| formula | space group | case | experiment | functional | remark | result |
|---|---|---|---|---|---|---|
| (10-12) FeLiSe2 surface | P3m1, #156 | - | - | r²SCAN+rVV10 | may be polar | surface energy γ 0.3 J/m² |
| Nb2CeSb4 | Pbcm, #57 | - | - | r²SCAN+rVV10 | - | cell volume per atom 25 A^3/atom |
| Mn2Ga6P | I4/mcm | no spin | - | r²SCAN | - | computed band gap 0.0 eV |
| ice VIII (H2O) | - | - | volume 6.20 Å³/atom (diffraction) | r²SCAN0 | - | cell volume per atom 6 A^3/atom |
| CaB2O4 | Pbcn, #60 | - | - | r²SCAN | - | r2SCAN high-frequency relative permittivity 2.73 |
| Ti6Se7S2 | R-3, #148 | - | - | r²SCAN | - | total magnetic moment per atom 0.0 μB/atom |
| YLiTeSe | R3m, #160 | - | - | AFQMC on cohesion (against r²SCAN+rVV10) | - | AFQMC correction to E_coh -0.02 eV/atom |
| GaCuCs4Te4 | P-42m, #111 | - | - | r²SCAN+rVV10 | - | cell volume per atom 41 A^3/atom |
| WO3 | Pmc2_1, #26 | nonmagnetic calculation | WO3 (yellow, P21/c): formation enthalpy -200.8 kcal/mol (298 K) | r²SCAN | - | E_f -2.3 eV/atom |
| WIrAu2Se6 | P2_1/m, #11 | nonmagnetic calculation | - | r²SCAN+rVV10 | - | cell volume per atom 22 A^3/atom |
| PdSe | P4_2/mmc, #131 | - | PdSe (P42/mbc): volume 19.50 Å³/atom (153 K, diffraction) | the learned potential PET-MAD, at its own relaxed structure and not DFT's | - | V0 (MLIP-relaxed structure) 21.72 A^3/atom; ML-potential energy of formation for structures optimised with the same potential -0.367 eV/atom; MLIP energy above competing phases (MLIP-relaxed structures) 21 meV per atom |
| Sn6Rh2Ge | P6_3/mmc, #194 | - | - | r²SCAN | - | total magnetic moment per atom 0.0 μB/atom |
| RuSr3NaO6 | R-3c, #167 | - | - | r²SCAN | - | K0 104 GPa |
| Mn3IrAl | P212121 | (111) surface | - | r²SCAN | - | surface energy γ 1.8 J/m² |
| YSi5 | P-1 | - | - | r²SCAN | - | total magnetic moment per atom 0.0 μB/atom |
| Sn2Au7Cs9 | P-42m, #111 | - | - | HSE | - | computed min. direct gap 0.98 eV; computed E_gap with SO coupling 0.35 eV |